compound & symmetry & system & method & E$_{form}$ [eV/atom] & experimental value \\
\hline
Hf2TiN4 & Fd-3m & - & r²SCAN & -1.71 & - \\
K$_{3}$Rh$_{8}$Sb$_{8}$ & I4/mmm, tetragonal & - & r2SCAN+rVV10 & -0.47 & - \\
K2LiP & P63/mmc & - & LAK & -0.46 & - \\
CsPrCdTe$_{3}$ & Cmcm, orthorhombic & - & r2SCAN+rVV10 & -1.32 & - \\
KNa2Pb & Fm-3m & - & r²SCAN & -0.18 & - \\
dicobalt boride & Fddd, orthorhombic & - & r²SCAN & -0.18 & - \\
tetragonal germanium disulfide & I$\bar{4}$2d, tetragonal & - & r2SCAN+rVV10 & -0.40 & GeS2 (phase not stated): formation enthalpy -125.4 kJ/mol (298 K) \\
Ba$_{2}$AgUO$_{6}$ & I4/m, tetragonal & - & r²SCAN & -2.70 & - \\
spinel LiCoNbO$_{4}$ & - & - & r2SCAN+U & -2.38 & - \\
RbKPd$_{2}$F$_{6}$ & Pmn2$_{1}$, orthorhombic & - & r²SCAN & -2.13 & - \\
PtAs2 & Pa-3 & - & r²SCAN & -0.59 & formation enthalpy -176 kJ/mol (give or take 0.051, at 298 K, from decomposition pressures by torsion effusion) \\
Co$_{3}$Ti$_{2}$O$_{8}$ & Imm2, orthorhombic & - & r2SCAN+rVV10 & -2.18 & - \\
HfIr$_{2}$Zn & Fm$\bar{3}$m, cubic & - & r²SCAN & -0.80 & - \\
BaRh$_{4}$Ge$_{4}$ & I422, tetragonal & without spin polarization & r²SCAN & -0.53 & - \\
lanthanum hafnium oxynitride & Ima2, orthorhombic & - & r²SCAN & -3.13 & - \\
K$_{2}$As$_{3}$ & Fmmm, orthorhombic & - & r²SCAN & -0.54 & - \\